DFT results

Task: estimate the r²SCAN result for the (100) facet of tetragonal LiLaVO4 (P4/nmm) (film 3.8 angstroms in thickness) (remark: doubtful: it includes the strain energy of another functional's geometry).
Answer: surface formation energy 0.85 J m-2

Q: What does rev-vdW-DF2 give for an atomically thin sheet of beta-MgCl2 (2 ML)?
A: The VBM depth below vacuum is 8.31 eV.

Q: What does r²SCAN give for P_Sb (next to 1 Cd and 3 Sn) in rhombohedral CdSnSb2 (R3m) (1 out of 14) (remark: doubtful: it includes the strain energy of another functional's geometry)?
A: The substitutional energy is 0.40 eV.

Q: What does GGA-PBEsol give for orthorhombic Ge2SSe (Pmc21)?
A: The effective mass of electrons is 0.23 m_0.

Q: What does PET-OMat-S (machine-learned potential) give for beta-Ge3N4?
A: The atomic volume is 12.7 Å³ per atom.

Task: estimate the GGA-PBEsol result for the (001) facet of tetragonal ZrTi4N5 (I4/m) (film 4.3 angstroms in thickness).
Answer: E_vac − EF 2.55 eV

Q: What does GGA-PBE give for Sn_V in sulvanite (Cu3VS4) (1 out of 4)?
A: The theoretical widest band gap in the vicinity of the Fermi level is 1.079 eV and the theoretical occupied-unoccupied gap is 0.000 eV.
Experiment gives undoped Cu3VS4 (P-43m) a band gap of 1.3 eV (infrared absorption edge).

Task: estimate the GGA-PBE result for triclinic Al3InGa2As6 (P1).
Answer: average distance between Al and its 4 nearest neighbours 2.484 Å